DFT results

| formula | space group | system | functional | remark | result | experiment |
|---|---|---|---|---|---|---|
| Ca4Sn3GeN8 | R-3m | - | B3LYP | - | calculated widest gap near the Fermi level 2.918 eV; calculated gap between filled and empty levels 2.918 eV | - |
| BaCa2Se4Zn | Cmcm, #63 | neutral Ca on the Zn site (CaZn), 32-site supercell | r²SCANh | - | calculated widest gap near the Fermi level 2.828 eV; calculated gap between filled and empty levels 2.828 eV | - |
| Cd3S5Zn2 | C2, #5 | substitutional P impurity at the S site (PS) (site 2 of 3), 10% P-doped | DD-r²SCANH | doubtful: the moment doesn't fit the electron count, so bands are partly filled on this k-mesh | calculated widest gap near the Fermi level 1.948 eV; calculated gap between filled and empty levels 0.000 eV; net spin moment of the cell 0.500 μB; largest spin moment on one atom 0.126 μB | - |
| AlIn3P3Sb | Cm, #8 | neutral P on the Al site (PAl), 32-site supercell | hybrid DFT (HSE06) | - | calculated widest gap near the Fermi level 0.376 eV; calculated gap between filled and empty levels 0.376 eV | - |
| Rb2SnTe4Zn2 | P-1, #2 | - | hybrid DFT (HSE06) | - | calculated widest gap near the Fermi level 0.972 eV; calculated gap between filled and empty levels 0.972 eV | - |
| InAlN2 | P3m1 | - | MS0 | - | calculated widest gap near the Fermi level 1.179 eV; calculated gap between filled and empty levels 1.179 eV | Al0.5In0.5N (alloy, wurtzite, P63mc): optical gap 2.56 eV (film, sputtered on sapphire, degenerate n-type 10^20-10^21 cm-3, Burstein-Moss shifted) |
| hexagonal beta-CCuNS | - | substitutional Pd impurity at the Cu site (PdCu), 1 out of 8 | hybrid DFT (HSE06) | - | calculated widest gap near the Fermi level 2.741 eV; calculated gap between filled and empty levels 0.000 eV | undoped CCuNS (P63mc): band gap 3.6 eV |
| Bi2Cl7Tl | P-1, #2 | - | hybrid DFT (HSE06) | - | calculated widest gap near the Fermi level 4.343 eV; calculated gap between filled and empty levels 4.343 eV | - |
| 4H-Ge | P63/mmc | - | CAM-B3LYP | - | calculated widest gap near the Fermi level 3.041 eV; calculated gap between filled and empty levels 3.041 eV | - |
| Ba6HfO8 | Fm-3m, #225 | - | hybrid DFT (HSE06) | - | calculated widest gap near the Fermi level 3.797 eV; calculated gap between filled and empty levels 3.797 eV | - |
| wurtzite-stannite MgCu2SiSe4 | - | B substituting for Cu, 1 in 8 | r²SCAN+SOC | - | calculated widest gap near the Fermi level 1.397 eV; calculated gap between filled and empty levels 1.397 eV | - |
| Cs3RbTe2 | P-4m2, #115 | substitutional Se impurity at the Te site (SeTe), 1 out of 8 | DFT (r2SCAN) | - | calculated widest gap near the Fermi level 2.107 eV; calculated gap between filled and empty levels 2.107 eV | - |
| Cl6Cs2TiTl | R-3, #148 | neutral vacancy on the Cs sublattice (VCs), 30-site supercell | hybrid DFT (HSE06) | doubtful | calculated widest gap near the Fermi level 1.151 eV | - |
| rock-salt BaO | - | substitutional Ce impurity at the Ba site (CeBa), 25% Ce-doped | DD-r²SCANH | doubtful: the moment doesn't fit the electron count, so bands are partly filled on this k-mesh | calculated widest gap near the Fermi level 1.670 eV; calculated gap between filled and empty levels 0.000 eV; net spin moment of the cell 1.333 μB; largest spin moment on one atom 1.071 μB | undoped BaO (Fm-3m): band gap 4.2 eV (single crystal) |
| AlGa3Sb4 | C2221, #20 | neutral Ga on the Sb site (GaSb) (next to 2 Al and 2 Ga), 32-site supercell | hybrid DFT (HSE06) | doubtful: a hybrid seldom loses a moment, so this one has probably kept a false state from its start | calculated widest gap near the Fermi level 0.573 eV; calculated gap between filled and empty levels 0.000 eV; net spin moment of the cell 0.000 μB; largest spin moment on one atom 0.000 μB | - |
| Pt3S4SeTe | - | substitutional P impurity at the S site (PS) (site 1 of 2) in a sheet, 1 out of 16 | MS0 | - | calculated widest gap near the Fermi level 1.096 eV; calculated gap between filled and empty levels 0.000 eV | - |